Calculations on a neutral Pt vacancy in Ti2PtNiSi2 (Pmn21) (24-atom cell) with r²SCAN+SOC yield a DOS near E_F (about ±0.4 eV) of 0.533 states/eV per atom. With GGA-PBEsol, we obtain for a neutral mercury vacancy (site 2 of 2) in mercury gallium vanadium oxide (Hg4GaVO8) (#22) (cell size N_atoms = 28) an average outward displacement of the defect's nearest neighbors of 0.405 Å and a largest displacement of a host atom of 0.465 Å. Calculations on magnesium hafnium zirconium oxide (Mg2HfZrO6) (#146) with DFT-LDA yield an electron effective mass m* of 2.17 m₀. With MACE-MPA-0 (machine-learned potential), we obtain for a germanium atom occupying a gallium lattice site in lanthanum gallium aluminum oxide (La2GaAlO6) (#148) (1-in-4 replacement) a substitution energy of 1.16 eV. Calculations on the (11-20) facet of Al1 As1 Ga2 P2 (#156) (3.9 Å thick layer) with HSE06@PBE yield an electron affinity (EA) of 3.44 eV. Calculations on a neutral silicon vacancy (site 1 of 2) in Hf1 O8 Si2 Zr1 (#119) (cell size N_atoms = 36) with GGA-PBE (remark: doubtful) yield a maximum site-projected spin moment of 0.505 μB. Calculations on a lead atom occupying a germanium lattice site in a sheet of Ge1 Se1 (1-in-16 replacement) with GGA-PBEsol yield a length of lattice vector a of 3.964 Å, a unit-cell edge length b of 4.113 Å, a distance between the outermost atomic planes of 2.861 Å, an average distance from the dopant site to its 3 nearest neighbors of 2.854 Å and a relative change in area per atom of 1.404 %. Calculations on a magnesium atom occupying a copper lattice site (site 1 of 2) in copper indium gallium selenide (Cu2InGaSe4) (#82) (1-in-8 replacement) with PBE+D3 yield a theoretical E_gap (HOMO-LUMO) of 0.000 eV. Calculations on the (110) facet of chalcopyrite CuInSe2 (#122) (8.2 Å thick layer) with PBE+D3 yield a theoretical lowest direct bandgap of 0.705 eV. As measured, bulk CuInSe2 (chalcopyrite, I-42d) has a band gap of 0.99 eV. Calculations on aluminum gallium nitride (AlGa2N3) (#44) with HSE06@PBE yield a theoretical energy band gap of 3.80 eV. In experiments on AlGa2N3 (alloy, P63mc), the band gap is 4.09 eV (film, photoluminescence peak). With GGA-PBEsol, we obtain for the (001) facet of body-centered cubic Sr (11.7 Å thick layer) a theoretical energy band gap of 0.00 eV. As measured, bulk Sr (Fm-3m) has a band gap of 0 eV (a metal, no gap). Calculations on Eu2 S1 Se1 (#123) with GGA-PBE yield a maximum site-projected spin moment of 7.044 μB. Calculations on ScAl2InN4 (Cmmm) with optB88-vdW yield a maximum phonon frequency at Γ (simulation cell) of 706.5 cm-1. With GGA-PBEsol, we obtain for hexagonal TiB2 a DOS near E_F (about ±0.2 eV) of 0.126 states/eV per atom. With GGA-PBE, we obtain for ScAl3N4 (P-43m) an electron effective mass m* of 0.71 m₀. Calculations on the (10-10) facet of beta-CuCl (16.6 Å thick layer) with GGA-PBE yield a theoretical lowest direct bandgap of 0.911 eV. When bulk CuCl (F-43m) is measured, the band gap is 3.4 eV (0 K). With r2SCAN meta-GGA, we obtain for a neutral Ge-on-Te antisite (site 3 of 5) in Ge6SeTe5 (Cm) (36-atom cell) an average outward displacement of the defect's nearest neighbors of -0.227 Å and a largest displacement of a host atom of 0.363 Å. With r2SCAN meta-GGA, we obtain for a phosphorus atom occupying a germanium lattice site in Ge1 Si3 (#156) (doped at 1 in 9, biaxially strained by -1.5% in the (0001) plane) (remark: doubtful: it includes the strain energy of another functional's geometry) a substitution energy of 0.31 eV. Calculations on a two-dimensional (2D) nanosheet of zirconium titanium selenide (Zr2TiSe6) (#12) (thickness of 2 layers) with r²SCAN+rVV10 yield a valence band maximum below the vacuum level of 5.74 eV. With rev-vdW-DF2, we obtain for a two-dimensional (2D) nanosheet of 3R-GaSe (1 monolayer) an electron effective mass m* of 0.15 m₀. With MACE-MPA-0 (machine-learned potential), we obtain for a nitrogen atom occupying an oxygen lattice site (2-fold site) in titanium oxide (TiO2) (#62) (1-in-16 replacement) (remark: doubtful) a substitution energy of 4.47 eV. With PET-OMat-S (machine-learned potential), we obtain for the (001) surface of rutile VO2 (P42/mnm) (7.0 Å film) a surface energy per unit area of 1.52 J m-2. With GGA-PBE, we obtain for the (010) facet of molybdenum carbide (Mo2C) (#60) (9.0 Å thick layer) (remark: doubtful: it includes the strain energy of another functional's geometry) a surface energy per unit area of 3.14 J m-2. Calculations on AlB3N2P2 (Imm2) with GFN1-xTB (tight binding) (remark: doubtful) yield a m_h* (harmonic average over directions) of 0.814 m₀.